formula & space group & case & theory & remark & result & measured \\
\hline
Ni$_2$AgTe$_4$ & #227 & - & PBE & - & calculated VBM–CBM gap 0.00 eV & - \\
HfSiO$_4$ & #65 & P-for-O substitution (next to 1 Si), x_P = 6.25% & PBEsol & - & cell parameter a 6.524 Å; length of lattice vector b 6.499 Å; c-axis lattice parameter 3.017 Å; avg. dopant–NN distance 2.049 Å; relative change in mean atomic volume 5.052 % & - \\
InGaAsSb & P3m1 & (11-20) surface, 6.6 Å film & PBE & - & ⟨d$_{NN}$⟩ 2.575 Å; separation of the film's two opposite outermost atomic planes 4.899 Å; shortest interatomic distance 2.453 Å & - \\
WMo & Cmmm & (100) surface, 11.1 Å film & PBE & - & density of electronic states g(E) within roughly 0.2 eV on either side of the Fermi level 0.915 states/eV per atom & - \\
fcc Ni & - & - & LDA & - & density of electronic states g(E) within roughly 0.4 eV on either side of the Fermi level 1.575 states/eV per atom; spin polarization around the Fermi energy -62.34 %; highest spin moment of any atom 0.602 Bohr magnetons & ordered moment 0.62 μB (for Ni, neutron scattering) \\
ordered PdSi$_{0.75}$Ge$_{0.25}$ & #6 & - & WC & - & heat of formation -0.56 eV/atom & - \\
MgZn3O4 & P3m1 & Y substituting for Mg, 1 in 4 & LDA & doubtful: it includes the strain energy of another functional's geometry & energy of substitution -0.82 eV & - \\
Pd$_5$InP & #123 & As-for-P substitution, on 1 of 4 sublattice sites & r2SCAN & - & cell parameter a 3.972 Å; c-axis lattice parameter 6.979 Å; average distance from the dopant site to its 8 nearest neighbors 2.484 Å; relative change in mean atomic volume 1.060 % & - \\